formula  space group  theory  result  lab value
Nb3 Se2 Te4  C2/m  r2SCAN+rVV10  fully quasi-harmonic mean linear thermal expansivity at room temperature computed with r2SCAN 18.7 ppm/°C; fraction of the positive contribution to thermal expansion canceled by modes with negative Grüneisen parameters at room temperature (r2SCAN) 0.00 %; Eα² at room temperature (Young's modulus E, mean linear CTE α from dispersion-corrected r2SCAN) 16.1 J/(m³ K²)  -
Pa1 Sc1  P-6m2  r2SCAN+rVV10  fully quasi-harmonic mean linear thermal expansivity at room temperature computed with r2SCAN 9.1 ppm/°C; fraction of the positive contribution to thermal expansion canceled by modes with negative Grüneisen parameters at room temperature (r2SCAN) 0.00 %; Eα² at room temperature (Young's modulus E, mean linear CTE α from dispersion-corrected r2SCAN) 8.5 J/(m³ K²)  -
Ca2HfO4  Pbca  r2SCAN  fully quasi-harmonic mean linear thermal expansivity at room temperature computed with r2SCAN 7.7 ppm/°C; fraction of the positive contribution to thermal expansion canceled by modes with negative Grüneisen parameters at room temperature (r2SCAN) 2 %; r2SCAN thermal pressure coefficient between 300 and 1000 K 3.48 MPa/K  -
Li4PbO4  Cmcm  r2SCAN  fully quasi-harmonic mean linear thermal expansivity at room temperature computed with r2SCAN 15.6 ppm/°C; fraction of the positive contribution to thermal expansion canceled by modes with negative Grüneisen parameters at room temperature (r2SCAN) 4 %; lowest linear thermal expansion coefficient in any direction at room temperature (r2SCAN) 6.1 ppm/°C; r2SCAN linear thermal expansion coefficient (LTEC) along the direction of maximum expansion at room temperature 28.6 ppm/°C  -
Hf3SnO8  P2  r2SCAN  fully quasi-harmonic mean linear thermal expansivity at room temperature computed with r2SCAN 2.9 ppm/°C; fraction of the positive contribution to thermal expansion canceled by modes with negative Grüneisen parameters at room temperature (r2SCAN) 21 %  Hf3SnO8 (alloy, Pbcn): linear thermal expansion coefficient 4 10⁻⁶/K (303 to 1073 K, approximate mean over 30 to 800 degC)
Ge1 Mg2 P4 Si1  I-4  r2SCAN  fully quasi-harmonic mean linear thermal expansivity at room temperature computed with r2SCAN 4.3 ppm/°C; fraction of the positive contribution to thermal expansion canceled by modes with negative Grüneisen parameters at room temperature (r2SCAN) 24 %; lowest linear thermal expansion coefficient in any direction at room temperature (r2SCAN) -2.9 ppm/°C; r2SCAN linear thermal expansion coefficient (LTEC) along the direction of maximum expansion at room temperature 7.8 ppm/°C  -
orthorhombic InVO4  -  r2SCAN  fully quasi-harmonic mean linear thermal expansivity at room temperature computed with r2SCAN 4.8 ppm/°C; fraction of the positive contribution to thermal expansion canceled by modes with negative Grüneisen parameters at room temperature (r2SCAN) 9 %  -
Ac1 Al1 O3  Pm-3m  r2SCAN  fully quasi-harmonic mean linear thermal expansivity at room temperature computed with r2SCAN 9.6 ppm/°C; fraction of the positive contribution to thermal expansion canceled by modes with negative Grüneisen parameters at room temperature (r2SCAN) 0.00 %  -
HgZnSeS  R3m  r2SCAN  fully quasi-harmonic mean linear thermal expansivity at room temperature computed with r2SCAN 6.3 ppm/°C; fraction of the positive contribution to thermal expansion canceled by modes with negative Grüneisen parameters at room temperature (r2SCAN) 32 %  -
Ir1 Mg3 O6  R-3  r2SCAN  fully quasi-harmonic mean linear thermal expansivity at room temperature computed with r2SCAN 9.6 ppm/°C; fraction of the positive contribution to thermal expansion canceled by modes with negative Grüneisen parameters at room temperature (r2SCAN) 0.00 %  -
Ni4 P2 Ti1  P42/mnm  r2SCAN  fully quasi-harmonic mean linear thermal expansivity at room temperature computed with r2SCAN 11.8 ppm/°C; fraction of the positive contribution to thermal expansion canceled by modes with negative Grüneisen parameters at room temperature (r2SCAN) 0.00 %  -
Hf3 La1 N4  R-3m  r2SCAN  fully quasi-harmonic mean linear thermal expansivity at room temperature computed with r2SCAN 7.1 ppm/°C; fraction of the positive contribution to thermal expansion canceled by modes with negative Grüneisen parameters at room temperature (r2SCAN) 0.00 %  -
Ca3TeO6  P21/c  r2SCAN  fully quasi-harmonic mean linear thermal expansivity at room temperature computed with r2SCAN 9.8 ppm/°C; fraction of the positive contribution to thermal expansion canceled by modes with negative Grüneisen parameters at room temperature (r2SCAN) 0.00 %  -
Cd1 Hg1 Mg2 S4  I-42m  r2SCAN+rVV10  fully quasi-harmonic mean linear thermal expansivity at room temperature computed with r2SCAN 4.0 ppm/°C; fraction of the positive contribution to thermal expansion canceled by modes with negative Grüneisen parameters at room temperature (r2SCAN) 47 %; mean linear CTE mismatch with 17 × 10⁻⁶/K at room temperature (dispersion-corrected r2SCAN) 13.08 ppm/°C  -
Al2 Ge1 Te1  I-42d  r2SCAN  fully quasi-harmonic mean linear thermal expansivity at room temperature computed with r2SCAN 6.5 ppm/°C; fraction of the positive contribution to thermal expansion canceled by modes with negative Grüneisen parameters at room temperature (r2SCAN) 14 %  -
V(PO4)F  C2/c  r2SCAN+rVV10  fully quasi-harmonic mean linear thermal expansivity at room temperature computed with r2SCAN 5.9 ppm/°C; fraction of the positive contribution to thermal expansion canceled by modes with negative Grüneisen parameters at room temperature (r2SCAN) 4 %  -